DFT results

Within r2SCAN with spin-orbit coupling, CaGe₂As₂ (R3̄m) is found to have a r²SCAN bandgap Eg with SOC of 0.00 eV.
Within r2SCAN, the (110) face of Cr₄InAgS₈ (F4̄3m) is found to have a specific surface energy of 0.87 J m⁻².
IrCo (P4/mmm) was studied in r2SCAN, where its calculated band gap Eg equals 0.00 eV.
Bi₂Po₂Te (Pnma) was studied in r2SCAN+rVV10, where its net magnetization equals 0.00 Bohr magnetons per atom.
FeZn₃O₄ (Cm) was studied in r2SCAN+U, where its ΔEf equals -1.62 eV/atom.
Al₂Sr₂O₅ (Pbca) was studied in r2SCAN, where its D_calc equals 4.18 g/cm3, its energy above the lowest-energy combination of other phases equals 18 meV per atom and its cohesive energy Ec equals 6.02 eV/atom.
SnAlPtIrHf₂Li₂ (Cc) was studied in r2SCAN, where its D_calc equals 11.68 g/cm3, its energy above the lowest-energy combination of other phases equals -2 meV per atom and its cohesive energy Ec equals 5.34 eV/atom.
Within HSE06, Ce₂LaH₆ (Immm) is found to have a calculated band gap Eg of 0.00 eV.
GaTe2O4F3 (C2/c) was studied in HSE06+D3, where its calculated band gap Eg equals 5.05 eV.
Within HSE06, ordered Cs₀.₅Rb₀.₅Au (R3̄m) is found to have a calculated band gap Eg of 2.54 eV.
K2LiCrH6 (P-3m1) was studied in the RPA on a reaction (on r2SCAN's orbitals), where its RPA H₂ release energy equals 0.42 eV per molecule.
The (101) face of Be₁₅SiB₂C₆ (Imm2) was studied in r2SCAN, where its specific surface energy equals 1.43 J m⁻².
Al₂PdFe (Pm3̄m) was studied in r2SCAN, where its D_calc equals 6.92 g/cm3, its energy above the lowest-energy combination of other phases equals 32 meV per atom, its cohesive energy Ec equals 4.54 eV/atom and its electronic DOS g(EF) equals 0.38 per eV per atom.
Within r2SCAN+rVV10, Al₂Co₅Te₃ (P6₃/mmc) is found to have a D_calc of 7.75 g/cm3, an energy above the lowest-energy combination of other phases of 177 meV per atom, a cohesive energy Ec of 4.12 eV/atom and an electronic DOS g(EF) of 0.49 per eV per atom.
CrP₂N₅ (P2₁/c) was studied in r2SCAN+rVV10, where its net magnetization equals 0.00 Bohr magnetons per atom.
Within r2SCAN, Cu₅Si₂S (C2/m) is found to have a calculated band gap Eg of 0.00 eV.
CoCa₂O₄ (Fddd) was studied in PBE0, where its calculated smallest valence-to-conduction band separation at the same k-point equals 3.67 eV, its D_calc equals 3.44 g/cm3 and its energy above the lowest-energy combination of other phases equals 53 meV per atom.
Within PET-MAD, harmonic, on a structure that the potential relaxed and DFT didn't, Sn₃Sc₂Ba (P6/mmm) is found to have a lowest Γ-point optical phonon frequency from a machine-learned potential (negative if imaginary) of 44 cm^-1, a MLIP highest zone-center phonon frequency without the non-analytical correction of 266 cm^-1, a lowest cell-doubling zone-boundary phonon frequency (MLIP, imaginary modes shown as negative) of 30 cm^-1, a most negative phonon frequency (MLIP, 0 if no imaginary modes) of 0 cm^-1, a maximum phonon frequency (machine-learning potential) of 267 cm^-1 and a ⟨ωph⟩ (ML potential) of 125 cm^-1.
Experimentally, MnC4N6 (Pnnm) has an ordered moment of 4.61 μB (for Mn, neutron powder diffraction). Within r2SCAN, rutile-like manganese dicyanamide is found to have a largest atomic magnetic moment of 4.17 Bohr magnetons, a magnetization of 0.00 T and an energetic preference for ferromagnetism over the lowest-lying alternative ordering of -13 meV per magnetic atom.
Within r2SCAN, ZnVC (P4/nmm) is found to have a D_calc of 6.53 g/cm3, an energy above the lowest-energy combination of other phases of 78 meV per atom, a cohesive energy Ec of 4.91 eV/atom and an electronic DOS g(EF) of 0.45 per eV per atom.
Sn₄AuCs₅ (R3̄) was studied in r2SCANh, where its average volume per atom equals 52.3 Å^3/atom.
ScCr2Zn (P4/nmm) was studied in r2SCAN, where its D_calc equals 5.66 g/cm3, its energy above the lowest-energy combination of other phases equals 64 meV per atom, its cohesive energy Ec equals 3.26 eV/atom and its electronic DOS g(EF) equals 0.35 per eV per atom.
Within r2SCAN, AlGa₂As₃ (Cc) is found to have a B0 of 74 GPa.
Within r2SCAN, the (0001) face of WAl₆O₁₂ (R32) is found to have a specific surface energy of 1.28 J m⁻².
Ba2Sc2Se5 (C2/c) was studied in PET-MAD, harmonic, on a structure that the potential relaxed and DFT didn't, where its lowest Γ-point optical phonon frequency from a machine-learned potential (negative if imaginary) equals 43 cm^-1, its MLIP highest zone-center phonon frequency without the non-analytical correction equals 293 cm^-1, its lowest cell-doubling zone-boundary phonon frequency (MLIP, imaginary modes shown as negative) equals 25 cm^-1, its most negative phonon frequency (MLIP, 0 if no imaginary modes) equals 0 cm^-1, its maximum phonon frequency (machine-learning potential) equals 299 cm^-1 and its ⟨ωph⟩ (ML potential) equals 133 cm^-1.
Ta₂Mg₂O₅ (P3̄) was studied in r2SCAN, where its net magnetization equals 0.00 Bohr magnetons per atom.
Within r2SCAN+rVV10, Cr₃MgRb₄Cl₁₂ (Im3̄) is found to have a ΔEf of -1.96 eV/atom.
Within r2SCAN, ZnCdMgO₃ (P2₁) is found to have a D_calc of 5.29 g/cm3, an energy above the lowest-energy combination of other phases of 59 meV per atom and a cohesive energy Ec of 4.03 eV/atom.
Within r2SCAN, Sr5C2Te (Cm) is found to have an average volume per atom of 38.4 Å^3/atom.
PtBi₂O₆ (P2₁2₁2₁) (no spin) was studied in r2SCAN+rVV10, where its average volume per atom equals 13.8 Å^3/atom.
Within HSEsol, Sn₅In₃Li₃ (P4̄3m) is found to have a net magnetization of 0.00 Bohr magnetons per atom.
Within r2SCAN, Mo₂WN (Cmcm) is found to have a ΔEf of -0.21 eV/atom.